compound, symmetry, functional, result, expt.
C14H11CsO4, No. 15, r2SCAN+rVV10, band gap pressure coefficient -144 meV/GPa; calculated volume deformation potential of the band gap aV 1.84 eV; K 12.8 GPa, -
Sr2Pd4GeBi3, P-4m2, r2SCAN meta-GGA, reflectivity for light of wavelength 450 nm 30 %; reflectivity for light of wavelength 550 nm 48 %; reflectivity for light of wavelength 633 nm 65 %; reflectivity for light of wavelength 650 nm 66 %, -
KVO(PO4), No. 19, r2SCAN+U, average volume per atom 14.7 Å³/atom, KVO(PO4) (Pna21): volume 13.35 Å³/atom (diffraction)
YbCN3H3, P63/m, r2SCAN meta-GGA, imaginary part of the interband dielectric function at 0.5 eV 1.5; imaginary part of the interband dielectric function at 0.75 eV 1.2; imaginary part of the interband dielectric function at 1 eV 1.3; imaginary part of the interband dielectric function at 1.25 eV 1.3; imaginary part of the interband dielectric function at 1.5 eV 2.6; imaginary part of the interband dielectric function at 2 eV 3.4, -
Pd5Ag2Au2, No. 2, r2SCAN meta-GGA, "per-atom electron population of the occupied Pd(4d) states 9.4; palladium 4d band centre (filled states only, Fermi level at zero) -1.99 eV; per-atom electron population of the occupied Ag(4d) states 9.8; silver 4d band centre (filled states only, Fermi level at zero) -4.13 eV; per-atom electron population of the occupied Au(5d) states 9.7; gold 5d band centre (filled states only, Fermi level at zero) -3.91 eV", -
K2U3SnS8, R3m, r2SCAN+rVV10, U spin moment magnitude (with SOC) 1.76 μ_B; net μ_spin (SOC) 5.66 μB per formula unit, -
SrMgCu, No. 189, r2SCAN meta-GGA, average volume per atom 25.8 Å³/atom, -
CoPtZnGa, F-43m, r2SCAN meta-GGA, average atomic basin volume of cobalt from Bader analysis 11.8 Å³; average atomic basin volume of platinum from Bader analysis 19.6 Å³; average atomic basin volume of zinc from Bader analysis 10.5 Å³; average atomic basin volume of gallium from Bader analysis 11.4 Å³, -
Pt5Au3, No. 47, r2SCAN meta-GGA, Fermi-level density of states g(EF) in the presence of SOC 0.89 per eV per atom, -
Zr6ZnGa2, No. 189, r2SCAN meta-GGA, average volume per atom 20.5 Å³/atom, -
NaCr2Cl6, No. 12, r2SCAN+U, energy above the convex hull 25 meV atom⁻¹; ρ 2.70 g/cm^3, -
Co5Si, No. 59, r2SCAN meta-GGA, magnetic polarization J 1.48 T; electron spin polarisation at εF -58 %, -
Y3HfAs4, No. 65, r2SCAN meta-GGA, imaginary part of the interband dielectric function at 0.5 eV 2.2; imaginary part of the interband dielectric function at 0.75 eV 1.2; imaginary part of the interband dielectric function at 1 eV 2.3; imaginary part of the interband dielectric function at 1.25 eV 5.1; imaginary part of the interband dielectric function at 1.5 eV 6.2; imaginary part of the interband dielectric function at 2 eV 8.2, -
C15H17N3O3, P-1, r2SCAN+rVV10 shifted to the HSE06 gap, refractive index for 589 nm light polarised at an angle of 22° to the a-axis 1.66; principal refractive index at 589 nm (axis inclined 34° to c) 1.72; refractive index at 589 nm in a direction 56° from the b axis 1.90, -
Ba3BiRuIrO9, Cc, r2SCAN shifted to the HSE06 gap, refractive index for 589 nm light polarised at an angle of 40° to the a-axis 1.91; refractive index at 589 nm in a direction 9° from the b axis 2.07; principal refractive index at 589 nm (axis inclined 37° to c) 2.18, -
K4Sc3PaS8, No. 166, r2SCAN meta-GGA, heat of formation -1.95 eV/atom, -